Simulation summary

Within DFT (PBEsol), rhombohedral PbS<sub>2</sub>Sn (#166) is found to have a lowest zone-center optical phonon frequency (negative if imaginary) of 47.44 1/cm.
Within PBE0, orthorhombic Ba<sub>2</sub>O<sub>6</sub>SnTi (#38) is found to have a computed direct band gap of 4.933 eV.
Within mBJ, SnZnS2 (Pm) is found to have a computed direct band gap of 0.627 eV.
Experimentally, S2Zr (P-3m1) has a band gap of 1.78 eV (single crystal, optical absorption). orthorhombic S<sub>2</sub>Zr (#29) was studied in rSCAN, where its computed electronic band gap equals 1.3 eV.
As measured, NbO4Y (C2/c) has an optical gap of 4.4 eV (at an unstated temperature, from Tauc plots of transmittance, on a single crystal). Within r2SCAN meta-GGA, tetragonal NbO<sub>4</sub>Y (#125) is found to have a computed electronic band gap of 4.1 eV.
Within PET-OMat-S (machine-learned potential), hexagonal NbP<sub>3</sub>Ta<sub>2</sub> (#189) is found to have a Voigt–Reuss–Hill shear modulus of 37.69 GPa, a VRH-averaged elastic modulus E of 104.7 GPa, a single-crystal elastic constant C11 of 181.9 GPa, a single-crystal elastic constant C12 of 150.2 GPa, a single-crystal elastic constant C13 of 122.5 GPa and a single-crystal elastic constant C33 of 264.8 GPa.
Hf3Ni4 (R-3) was studied in PET-OMat-S (machine-learned potential) (remark: without LO-TO splitting), where its highest optical phonon frequency at Γ equals 207 1/cm.
orthorhombic Co<sub>3</sub>NiSi<sub>8</sub> (#65) (-1.6% biaxial strain in the (010) plane) was studied in DFT (PBE), where its d<sub>max</sub> from Co to its first coordination shell equals 2.320 Å and its strain perpendicular to the (010) plane equals 2.058 %.